First-principles data

HSE06 gives Au4GeBi2S (space group I4/mmm) (remark: without LO-TO splitting) a top zone-centre optical mode of 173 cm-1. PET-OMAD-S+D3(BJ) (machine-learned potential) predicts that GaAsS4 (space group I-4) (remark: doubtful: it relaxed to a cell whose proportions differ from the given one's by over 8%; without LO-TO splitting) has a top zone-centre optical mode of 400 cm-1. vdW-DF-cx predicts that Ba4PBiO (space group I4mm) (remark: without LO-TO splitting) has a top zone-centre optical mode of 279 cm-1. PBEsol predicts that Mg2ZrGeN4 (space group Pmn21) (remark: without LO-TO splitting) has a top zone-centre optical mode of 742 cm-1. r2SCAN gives Rb2ZnGeSe4 (space group I-42m) (-3% biaxial strain in the (100) plane, other dimensions held) (remark: without LO-TO splitting) a top zone-centre optical mode of 291 cm-1. MACE-MPA-0 (machine-learned potential) predicts that TaPd3 (space group Pmmn) (on the lattice of TaNi3) (remark: without LO-TO splitting) has a top zone-centre optical mode of 349 cm-1. PET-OMat-S (machine-learned potential) gives TiMoGeC3 (space group P3m1) (remark: without LO-TO splitting) a top zone-centre optical mode of 767 cm-1. PET-OMAD-S (machine-learned potential) gives NaLiBe2Sb2 (space group P-3m1) (remark: without LO-TO splitting) a top zone-centre optical mode of 468 cm-1. MACE-MPA-0 (machine-learned potential) gives CdPd5As (space group P4/mmm) (remark: without LO-TO splitting) a top zone-centre optical mode of 208 cm-1. LDA gives TaPd2 (space group Immm) (remark: without LO-TO splitting) a top zone-centre optical mode of 218 cm-1. r2SCAN predicts that Ge5C (space group P21) (remark: without LO-TO splitting) has a top zone-centre optical mode of 544 cm-1. PBEsol predicts that Co4Pd5 (space group I4/mmm) (remark: without LO-TO splitting) has a top zone-centre optical mode of 240 cm-1. MACE-MPA-0 (machine-learned potential) gives FePd2Cu (space group P4/mmm) (+1.5% uniaxial strain along [001]) (remark: without LO-TO splitting) a top zone-centre optical mode of 220 cm-1. r2SCAN gives Cu3Ni3Sn2 (space group Fmmm) (-3% biaxial strain in the (100) plane) (remark: without LO-TO splitting) a top zone-centre optical mode of 264 cm-1. HISS predicts that aluminum orthophosphate (AlPO4) (space group P21) (+2.4% biaxial strain in the (001) plane) (remark: without LO-TO splitting) has a top zone-centre optical mode of 1310 cm-1. vdW-DF3-opt2 gives Sc3Te2Se (space group P-3m1) (remark: without LO-TO splitting) a top zone-centre optical mode of 238 cm-1. CAM-B3LYP predicts that RbScO2 (space group P63/mmc) (+1% uniaxial strain along [1-100]) (remark: without LO-TO splitting) has a top zone-centre optical mode of 620 cm-1. r2SCAN predicts that Ca2InGaN2 (space group P4mm) (at 9 GPa) (remark: without LO-TO splitting) has a top zone-centre optical mode of 746 cm-1. PBEsol predicts that Cd5Se2Te3 (space group R3m) (remark: without LO-TO splitting) has a top zone-centre optical mode of 187 cm-1. GFN1-xTB (tight binding) predicts that WC-type zirconium monosulfide (+1% biaxial strain in the (10-10) plane) (remark: without LO-TO splitting) has a top zone-centre optical mode of 204 cm-1. r2SCAN predicts that Y2Ni2Te (space group P-6m2) (remark: without LO-TO splitting) has a top zone-centre optical mode of 240 cm-1. PET-OMAD-S (machine-learned potential) gives Sc5C (space group R-3m) (remark: without LO-TO splitting) a top zone-centre optical mode of 474 cm-1. In experiments on CdAl2S4 (I-4), the highest zone-centre phonon is 449 cm⁻¹ (single crystal, Raman scattering). PBEsol predicts that cadmium thioaluminate (CdAl2S4) (space group P-42m) (remark: without LO-TO splitting) has a top zone-centre optical mode of 470 cm-1. r2SCAN gives Sc2TiTe4 (space group Cmmm) (on the lattice of Sc2HfTe4) (remark: without LO-TO splitting) a top zone-centre optical mode of 229 cm-1.